Simulation summary

AuGaO2 [P63/mmc] was studied in r2SCAN, where its computed band gap E$_{g}$ equals 0.3 eV.
Within r2SCAN+rVV10, MgSn$_{2}$Cl$_{6}$ [R$\bar{3}$] is found to have a computed band gap E$_{g}$ of 3.8 eV.
Within r2SCAN, Mn3NiZnAl [P3m1] is found to have a computed band gap E$_{g}$ of 0.0 eV.
antifluorite Li2Se [Fm-3m] was studied in HSE06, where its computed band gap E$_{g}$ equals 3.8 eV.
Within HSEsol, CsAgCl$_{3}$ [I4/mmm] (non-spin-polarized) is found to have a computed band gap E$_{g}$ of 0.2 eV.
Mo$_{3}$B$_{2}$ [Cmmm] was studied in r2SCAN, where its computed band gap E$_{g}$ equals 0.0 eV.
Pb3O4 [C2/m] was studied in DD-r2SCANH with spin-orbit coupling, where its computed band gap E$_{g}$ equals 2.5 eV. In experiments on Pb3O4 (P42/mbc), the band gap is 2.1 eV (powder, optical).
Within r2SCAN, VCrB4 [R-3m] is found to have a computed band gap E$_{g}$ of 0.0 eV.